Computed values

## K1 O2 Sc1 (space group P6₃/mmc), keeping the RbScO₂ lattice
HSE06+BSE results
BSE refractive index at 589 nm: 2.035

## Ru7Al (space group Fm-3m)
DFT (LDA) results
DOS near EF (about ±0.2 eV): 1.162 states/eV per atom

## Cd3 Hg1 S1 Se3 (space group Amm2)
DFT (r2SCAN) results
hole conductivity effective mass (directional harmonic mean): 0.169 m₀

## Al1 N8 Sc7 (space group I4/mmm)
DFT (r2SCAN) results
ΔEf: -2.04 eV atom⁻¹

## Ag2 Au1 Hf1 (space group I4/mmm)
HSEsol results
computed band gap Eg: 0.00 eV

## Al1 Ga1 S1 Te2 (space group Cc)
PET-OMat-S (machine-learned potential) results
ΔEf: -0.53 eV atom⁻¹

## Li2SiS3 (space group Cc)
DFT (LDA) results
remark: doubtful: it includes the strain energy of another functional's geometry
ΔEf: -1.15 eV atom⁻¹

## CaPdGa2Pb (space group I4mm)
SOGGA11 results
remark: doubtful: it relaxed to a cell whose proportions differ from the given one's by over 8%
lowest optical-branch frequency at the BZ center (negative for an imaginary mode): -35.17 cm-1

## Mo1 Nb1 W1 (space group P3m1)
DFT (r2SCAN) results
DOS near EF (about ±0.2 eV): 0.465 states/eV per atom
average electron speed at the Fermi level: 7.797 10⁵ m/s
direction-averaged ωp: 7.608 eV
ab-plane unscreened plasma frequency: 7.573 eV
intraband plasma frequency ωp (E ∥ c): 7.679 eV
direction-averaged resistivity scaling figure of merit (ρ0λ): 7.964 10⁻¹⁶ Ω m²

## V2RhC (space group P63/mmc)
DFT (PBEsol) results
volume: 11.2 Å3/atom

## S4 Se4 Sn3 Zr1 (space group P3m1)
rVV10 results
hole conductivity effective mass (directional harmonic mean): 0.743 m₀

## Pd2 Ta1 (space group Immm), under biaxial strain of -0.75% in the (100) plane
SevenNet-l3i5 (machine-learned potential) results
remark: without LO-TO splitting
highest-frequency Γ mode without LO–TO splitting: 204 cm-1

## O8 Si3 Ti1 (space group P2/m)
DFT (r2SCAN) results
volume: 8.4 Å3/atom

## Sn2PbSi (space group P-6m2), -2% uniaxial strain along [0001]
DFT (r2SCAN) results
mean transverse strain ε_trans: 0.490 %

## Mo1 Si1 (space group Pm-3m)
rev-vdW-DF2 results
volume: 14.1 Å3/atom

## BeCd3Te4 (space group P3m1)
DFT (PBEsol) results
remark: without LO-TO splitting
highest-frequency Γ mode without LO–TO splitting: 452 cm-1

## Ca1 Lu1 Mg1 O6 W1 (space group Cm)
hybrid DFT (HSE06) results
volume: 12.2 Å3/atom

## Mo1 Si2 V1 (space group Pmm2)
DFT (PBEsol) results
remark: without LO-TO splitting
highest-frequency Γ mode without LO–TO splitting: 445 cm-1

## Ga2 In2 P3 Sb1 (space group R3m)
hybrid DFT (HSE06) results
remark: doubtful
computed smallest valence-to-conduction band gap at the same k-point: 0.286 eV

## C1 Ga1 Y3 (space group Pm-3m)
DFT (r2SCAN) results
remark: doubtful: differences from other cells or methods may come from unequal k-meshes, smearings or other settings
lowest optical-branch frequency at the BZ center (negative for an imaginary mode): 90.35 cm-1

## Al4 Sr1 Y1 (space group I-4m2)
WC results
volume: 24.2 Å3/atom

## rubidium tellurite (space group P321)
hybrid DFT (HSE06) results
computed band gap Eg: 4.78 eV

## Zr2SSeTe2 (space group P3m1)
DFT (LDA) results
DOS near EF (about ±0.2 eV): 0.284 states/eV per atom

## germania (space group Cc)
hybrid DFT (HSE06) results
computed band gap Eg: 5.56 eV
experimental value: GeO2 (rutile, P42/mnm): band gap 4.6 eV (single crystal, spectroscopic ellipsometry)